Compound & Space group & Case & measured & Theory & Remark & Result \\
\hline
F5 Hg1 Rb2 & P4/mmm & - & - & PET-MAD-S 1.6 (machine-learned potential) & - & formation energy -2.2 eV per atom \\
Ag2 Be1 Sn1 Te4 & I-42m & - & - & DFT (LDA) & doubtful: it includes the strain energy of another functional's geometry & formation energy -0.1 eV per atom \\
La2 Lu1 O6 Y1 & P-6m2 & - & - & r²SCAN+D3(BJ) & - & harmonic mean of the directional hole effective masses 1.700 m₀; highest Γ-point phonon frequency of the simulation cell 630.5 cm-1; excess enthalpy over a mechanical mixture of P-6m2 LaYO$_3$ and P-6m2 LaLuO$_3$ 1.999 meV/atom \\
Br1 C1 N1 & Pmmn & at 6 GPa & - & DFT (LDA) & - & minimum optical phonon frequency ω$_{min}$ at the Γ point (imaginary modes negative) 104.1 cm-1 \\
rock-salt BaTe & Fm-3m & +0.75% (001) biaxial strain & unstrained BaTe (Fm-3m): volume = 42.62 Å³/atom (diffraction) & DFT-PBEsol & - & cell volume per atom 43 Å³/atom \\
Ba1 Ca1 Sr4 & P4/mmm & - & - & HSEsol & - & minimum optical phonon frequency ω$_{min}$ at the Γ point (imaginary modes negative) 46.94 cm-1 \\
K1 Nb1 O3 & P4mm & - & K1 Nb1 O3 (orthorhombic perovskite, Amm2): highest zone-centre phonon = 601 cm⁻¹ (ceramic, Raman) & r²SCAN+D3(BJ)-ATM & without LO-TO splitting & highest phonon wavenumber at q = 0 (without LO–TO splitting) 610 cm-1 \\
Al1 Pd1 Si2 Y1 & I-4m2 & - & - & DFT-r2SCAN & - & DOS within ~0.2 eV of E$_F$ 0.299 states/eV per atom; isotropically averaged Drude plasma energy 3.112 eV; bare in-plane plasma frequency ω$_p$,ab 2.918 eV; intraband plasma energy for polarisation parallel to the c axis 3.466 eV; mean ρ$_0$ × λ over crystal directions 24.03 10⁻¹⁶ Ω m²; ρλ figure of merit for basal-plane transport 27.76 10⁻¹⁶ Ω m² \\
Sn3Ge7 & R3m & - & - & PET-OMAD-S (machine-learned potential) & - & minimum optical phonon frequency ω$_{min}$ at the Γ point (imaginary modes negative) 19.39 cm-1 \\
Cd1 Se3 Zn2 & P31m & - & - & DFT-PBEsol & - & formation energy -0.6 eV per atom \\
TaZrVN3 & P-6 & - & - & SevenNet-0 (machine-learned potential) & - & minimum optical phonon frequency ω$_{min}$ at the Γ point (imaginary modes negative) 91.86 cm-1 \\
HgZn3Se4 & P-43m & on the lattice of HgZn3S4 & - & DFT-r2SCAN & - & average ε$_∞$ 7.168; polarization-averaged long-wavelength refractive index 2.677; n$_e$ − n$_o$ 0.000 \\
blue gold (AuIn$_2$) & - & -0.75% strain applied along the [110] axis & - & DFT-HSE06 & - & DOS within ~0.2 eV of E$_F$ 0.305 states/eV per atom; average Fermi velocity 13.78 10⁵ m/s; E(ε) − E(0) 0.120 meV/atom; uniaxial stress (+ tensile, − compressive) -0.343 GPa \\
ordered Mg$_{0.2}$Zn$_{0.8}$Se & I-4 & - & - & r²SCAN+D3(BJ)-ATM & - & cell volume per atom 23 Å³/atom \\
F5 Fr2 Rh1 & P4/mmm & - & - & DFT (LDA) & doubtful: it includes the strain energy of another functional's geometry & formation energy -2.4 eV per atom \\
Ba1 Fe1 La2 & R3m & - & - & PBEsol+DMFT & - & long-time d-shell moment in the paramagnet (maximum over sites) 0.711 μ_B; maximum equal-time d-shell moment 1.851 μ_B; effective mass enhancement 1.328 \\